ZnSiN<sub>2</sub> [R3m], at a pressure of 5 GPa; GW (G₀W₀@PBE); calculated band gap 2.21 eV
ScGe<sub>2</sub>NbO<sub>8</sub> [I-4], uniaxial strain ε = +1% along [001]; DFT (PBEsol); calculated band gap 2.98 eV
Gd<sub>2</sub>OTe<sub>2</sub> [P2<sub>1</sub>/c]; PBE+U; volume 26.0 Å³/atom
Al<sub>3</sub>Ga<sub>3</sub>In<sub>2</sub>N<sub>8</sub> [Pm], biaxial ε<sub>∥</sub> = +1%, (100) plane; PET-OMAD-S (machine-learned potential); energy relative to the unstrained cell 2.072 meV/atom; mean in-plane stress, positive in tension 2.794 GPa
Zn3SSeTe [P3m1], -1% biaxial strain in the (0001) plane; DFT (PBEsol); strain normal to the (0001) plane 0.644 %
ZnV2O6 [C2], +2.4% biaxial strain in the (001) plane; PBE0 (remark: doubtful: this method may have relaxed the cell to another structure than the given one); calculated smallest direct gap 4.822 eV [measured: unstrained ZnV2O6 (C2/m): smallest direct gap = 2.6 eV (powder, diffuse reflectance)]
ZnNa<sub>2</sub>S<sub>2</sub> [P2<sub>1</sub>/c]; SevenNet-l3i5 (machine-learned potential); volume 21.8 Å³/atom
TaInCa<sub>2</sub>O<sub>6</sub> [I4/m]; MACE-MPA-0 (machine-learned potential) (remark: without LO-TO splitting); highest zone-center phonon 800 cm-1
ZnCa<sub>5</sub>O<sub>6</sub> [Amm2]; DFT (PBEsol); volume 15.2 Å³/atom
NbPtSe4 [P2/m]; DFT (PBE) (remark: doubtful: it includes the strain energy of another functional's geometry); formation energy -0.47 eV/atom
α-Ti [P6<sub>3</sub>/mmc], biaxially strained by -2.4% in the (0001) plane, cell otherwise fixed; DFT (PBE); density of states within about 0.2 eV of the Fermi level 1.051 states/eV per atom; mean Fermi velocity 2.760 10⁵ m/s; mean in-plane stress, positive in tension -6.863 GPa
MoWTe<sub>4</sub>, free-standing 2D crystal; HSE06 hybrid DFT; calculated band gap 1.62 eV
Co<sub>2</sub>Rh [C2/m], uniaxial strain ε = -1% along [010]; PET-OMat-S (machine-learned potential); energy relative to the unstrained cell 0.807 meV/atom; uniaxial stress, positive in tension -2.112 GPa
A-type Gd<sub>2</sub>O<sub>3</sub>; MACE-MPA-0 (machine-learned potential); lowest optical phonon at the zone centre (negative if imaginary) 90.89 cm⁻¹
NbTa<sub>4</sub>C<sub>5</sub> [I4/mmm], at a pressure of 8 GPa; DFT (PBE); density of states within about 0.2 eV of the Fermi level 0.315 states/eV per atom
MoTaS<sub>2</sub>Se<sub>2</sub> [P3m1], at a pressure of 4.5 GPa; SCAN; density of states within about 0.2 eV of the Fermi level 0.429 states/eV per atom